[optB86b-vdW] B2 TiNi in Pm-3m: volume = 13 Å³/atom [experiment: TiNi (P21/m): volume 13.73 Å³/atom (diffraction)]
[HSE06+D3] Pd₂Ga in #62: volume = 14 Å³/atom [experiment: volume 14.54 Å³/atom (diffraction)]
[LAK] Nowotny–Juza lithium zinc phosphide: volume = 16 Å³/atom [experiment: volume 16.08 Å³/atom (diffraction)]
[LDA] W₅B₂₁ in #176: volume = 8 Å³/atom
[BEEF-vdW] AgTe in Pnma: volume = 28 Å³/atom [experiment: volume 25.74 Å³/atom (diffraction)]
[MACE-MPA-0 (a learned potential that was trained on PBE), at its own relaxed structure and not DFT's] MnPd in Pm-3m: volume = 15 Å³/atom [experiment: volume 15.63 Å³/atom (diffraction)]
[revTPSS] KAg₂PS₄ in #121: volume = 23 Å³/atom [experiment: volume 22.56 Å³/atom (diffraction)]
[BEEF-vdW] magnesium antimonide in #164: volume = 27 Å³/atom [experiment: volume 26.18 Å³/atom (diffraction)]
[PBE0] hafnium indium carbide MAX phase: volume = 18 Å³/atom
[optB88-vdW] hcp zinc: volume = 16 Å³/atom [experiment: volume 15.21 Å³/atom (diffraction)]
[rVV10] dichromium nitride in #162: volume = 10 Å³/atom [experiment: volume 9.97 Å³/atom (diffraction)]
[BEEF-vdW] stannite CZTSe: volume = 25 Å³/atom [experiment: volume 22.93 Å³/atom (diffraction)]
[HSE06+D3] Ti5Si3 in P63/mcm: volume = 14 Å³/atom [experiment: volume 15.57 Å³/atom (diffraction)]
[SCAN] atokite (Pd₃Sn): volume = 16 Å³/atom [experiment: volume 15.71 Å³/atom (diffraction)]
[r2SCANh] sodium ferrite in #33: volume = 13 Å³/atom [experiment: volume 13.60 Å³/atom (diffraction)]
[r2SCAN] cesium hydroxide in #36: volume = 19 Å³/atom